Simulation summary

With LDA, we obtain for Sr2Pb4TeSe5 [C2/m] (remark: doubtful: it includes the strain energy of another functional's geometry) a formation energy of -1.00 eV per atom.
With SevenNet-0 (machine-learned potential), we obtain for a neutral fluorine vacancy defect (3-fold site) in Sr2CuF6 [Cmce] (36-atom supercell, referenced to the pure elements) a formation energy of 3.23 eV.
Calculations on a neutral platinum-on-scandium antisite (15-fold site) in Sc3PtC [Imma] (30-atom supercell, referenced to the pure elements) with r2SCAN+D3(BJ) yield a formation energy of 0.12 eV.
Calculations on Sb substituting for Al (site 2 of 2) in SrAl4O7 [C2/c] (1 in 16) with HSE06 yield a substitution energy of 5.92 eV.
As measured, bulk KPb2C2O6F (P63/mmc) has a band gap of 3.9 eV (UV-vis absorption edge). With LDA, we obtain for a free-standing 2D crystal of KPb2C2O6F [P63/mmc] (1 layer thick) a calculated smallest direct gap of 3.257 eV.
With HSE06, we obtain for BeZnTe2 [Cm] (remark: doubtful) an electron effective mass of 0.33 electron masses.
Calculations on a neutral sulfur vacancy defect (site 5 of 7) in ordered MoS1.75Se0.25 [P3m1] (36-atom supercell, referenced to the pure elements) with r2SCAN+D3(BJ) yield a formation energy of 3.35 eV.
With HISS, we obtain for a (11-20) film of BaMoF6 (about 11 Å thick (on the ordered crystal's own axes)) a magnetic moment of 0.25 μB per atom.
Experimentally, undoped RbCu2VS4 (Ama2) has a band gap of 1.45 eV (optical measurement). With DD-PBE0, we obtain for Cl substituting for S (next to 2 Cu and 1 V) in RbCu2VS4 [Ama2] (1 in 16) a calculated widest gap near the Fermi level of 2.269 eV, a calculated gap between filled and empty levels of 2.269 eV, a net spin moment of the cell of 1 μB and a largest spin moment on one atom of 1.011 μB.
With r2SCAN, we obtain for Al substituting for Mo in a sheet of MoTe2 (6.25% Al) a height between the outermost atoms of 3.659 Å, a mean distance from the doped site to its 6 nearest neighbours of 2.786 Å and a change in area per atom of 1.200 %.
Calculations on a neutral yttrium-on-aluminum antisite (12-fold site) in YMn2Al5 [I4/mmm] (32-site supercell) with r2SCAN (remark: doubtful) yield a net spin moment of the cell of 25.46 μB.
Calculations on the (001) SrMg2Rh surface [Cmcm] (16.0-Å-thick slab) with PBEsol yield a surface energy of 0.81 J/m².
Calculations on a chlorine atom occupying an oxygen lattice site (site 1 of 5) in ScAlTiO5 [Cmc21] (1 of 30 replaced) with HSE06 yield a lattice constant a of 3.823 Å, a lattice constant b of 9.832 Å, a lattice constant c of 9.782 Å, a mean distance from the doped site to its 4 nearest neighbours of 2.543 Å and a change in volume per atom of 2.151 %.
With HSE06, we obtain for CoPt3Ni3 [Imm2] a calculated band gap of 0.00 eV.
With HSE06, we obtain for a (10-10) film of LiTl2TiCl6 (about 12 Å thick (on the ordered crystal's own axes), with F for the outermost Cl) a magnetic moment of 0.10 μB per atom.
Calculations on BiGaO3 [R-3] with PBEsol (remark: doubtful: it relaxed to a cell whose proportions differ from the given one's by over 8%) yield a lowest optical phonon at the zone centre (negative if imaginary) of 99.32 cm⁻¹.
With HSE06, we obtain for a neutral gold vacancy defect (next to 4 Al, 6 Au, 1 Mg and 3 Sc) in MgScAu4Al2 [R-3m] (32-atom supercell, referenced to the pure elements) (remark: doubtful: it includes the strain energy of another functional's geometry) a formation energy of 0.89 eV.
Calculations on AlBNP [P3m1] with r2SCAN yield a calculated smallest direct gap of 1.714 eV.
With AM05, we obtain for an indium atom occupying an aluminum lattice site in BiRu2AlO6 [R3] (1 of 4 replaced) (remark: doubtful: it includes the strain energy of another functional's geometry) a substitution energy of 3.60 eV.
Calculations on the (11-20) RbLi2SbBr6 surface [R-3] (10.3-Å-thick slab) with HSE06 yield a calculated band gap of 3.47 eV.
With HISS, we obtain for the (001) Ag4TeO5 surface [I4/m] (7.8-Å-thick slab) (remark: doubtful: this k-mesh is coarse for a metal) an electron affinity of 4.87 eV.
Calculations on the (11-20) surface of RbBrF2 [R-3m] (4.6 Å film) with N12 yield a calculated smallest direct gap of 3.503 eV.
Calculations on the (110) ZrTi2V2N5 surface [I4/mmm] (6.4-Å-thick slab) with HSE06 (remark: doubtful) yield a spin polarisation near the Fermi level of -58.88 %.
Calculations on a (001)-cut slab of WPd4 (≈8-Å-thick layer) with HSE06 yield a density of states within about 0.2 eV of the Fermi level of 0.566 states/eV per atom.
Calculations on Co2Ag2Cu [R3m] with PBEsol yield an elastic constant C13 of 94.09 GPa, an elastic constant C33 of 251.5 GPa, an elastic constant C44 of 48.62 GPa, a largest spin moment on one atom of 1.753 μB, a Poisson's ratio (Hill average) of 0.337 and a longitudinal speed of sound in a polycrystal of 4.896 km/s.
With PET-MAD-S 1.6 (machine-learned potential), we obtain for Ca2Cu2Ga [C2/c] a formation energy of -0.29 eV per atom.
With sX-LDA, we obtain for MgCd3S3Te [Cm] a calculated widest gap near the Fermi level of 1.000 eV and a calculated gap between filled and empty levels of 1.000 eV.
With optB88-vdW, we obtain for a neutral Hf vacancy in HfNbCSn [P-3m1] (32-atom cell, from the pure elements) (remark: doubtful: it includes the strain energy of another functional's geometry) a formation energy of 3.66 eV.
Calculations on a neutral tin-on-zirconium antisite in SnZrCl6 [R-3] (32-atom supercell, referenced to the pure elements) with PET-OMat-S (machine-learned potential) yield a formation energy of 4.57 eV.
Calculations on a neutral selenium self-interstitial in Sn2SSe2Te [C2/m] (24-atom supercell, referenced to the pure elements) with SevenNet-0+D3(BJ) (machine-learned potential) yield a formation energy of 0.33 eV.
With HSE06, we obtain for a cobalt atom occupying a gallium lattice site in Sr3Ga3Ge2NbO14 [P321] (1 of 6 replaced) (remark: doubtful: two programs disagree under PBEsol) a calculated gap between filled and empty levels of 3.638 eV, a net spin moment of the cell of 4 μB and a largest spin moment on one atom of 3.066 μB.
Calculations on a neutral tellurium vacancy defect in CdZn2STe2 [C222] (24-atom supercell, referenced to the pure elements) with PBEsol yield a formation energy of 1.79 eV.